Computed values

BiSbSeTe2, sheet, ε_biax = +2% in plane by rSCAN => electron band mass 0.11 mₑ
ZrSn2S3Se3 [Cm] by r2SCAN+rVV10 => electron band mass 0.75 mₑ
indium gallium scandium nitride InGaSc2N4 [P-42m], keeping the InGaAl2N4 lattice by PBE (remark: without LO-TO splitting) => highest phonon wavenumber at q = 0 (without LO–TO splitting) 733 cm-1
cadmium zinc telluride Cd3ZnTe4 [P3m1] by Stillinger-Weber (force field) => bulk modulus B 46 GPa
gallium aluminum phosphide GaAlP2 [P-4m2], -1.5% [100] uniaxial strain by PBEsol => V/N 20.1 A^3/atom
Mg-Ag compound MgAg2 [Cmcm], external pressure of 4 GPa by WC (remark: doubtful: it relaxed to a cell whose proportions differ from the given one's by over 8%) => N(E) within ~0.2 eV of EF 0.285 states/eV per atom
Li2ZrSeO6 [R3] by r2SCAN (remark: doubtful: two programs disagree under PBEsol) => formation energy from the elements -2.09 eV/atom
La2YLuO6 [Pm] by HSE06 => calculated electronic band gap 5.47 eV
gallium aluminum nitride GaAl6N7 [R3m], external pressure of 5 GPa by PBEsol => harmonic mean of the directional hole effective masses 0.730 mₑ
Au-Ag-Sn compound Au3Ag3Sn2 [Pmm2], -1.6% [010] uniaxial strain by PET-OMAD-S (machine-learned potential) => V/N 18.8 A^3/atom
alpha-chromic oxide by PBE (remark: not the ground state) => maximum atom-resolved spin moment 2.687 μ_B [experiment: ordered moment = 2.76 μB (corundum, for Cr, extrapolated to 0 K)]
V2FeO6, sheet by BLYP => net magnetic moment μ 0.51 μ_B/atom
lead bismuth vanadium oxide Pb2BiVO6 [P4/mmm] by PET-OMat-S (machine-learned potential) (remark: not the ground state) => V/N 14.7 A^3/atom [experiment: Pb2BiVO6 (Pc): volume = 16.36 Å³/atom (diffraction)]
scheelite hafnium germanate by PBE => bulk modulus B 211 GPa [experiment: bulk modulus = 242 GPa]
ZrTe2 (zirconium ditelluride) [P-3m1] by rev-vdW-DF2 => N(E) within ~0.2 eV of EF 0.294 states/eV per atom, average electron speed at the Fermi level 4.483 10⁵ m/s
RbCl [Pm-3m], -2.4% biaxial strain in the (110) plane by PBEsol => volumetric mass density 3.525 g/cm3, average nearest-neighbor distance 3.286 Å, minimum first-shell coordination distance d_min of Rb 3.286 Å, longest center-to-vertex distance in the Rb coordination polyhedron 3.381 Å, strain perpendicular to the (110) plane 1.782 % [experiment: unstrained RbCl (NaCl type, Fm-3m): density = 2.76 g/cm³]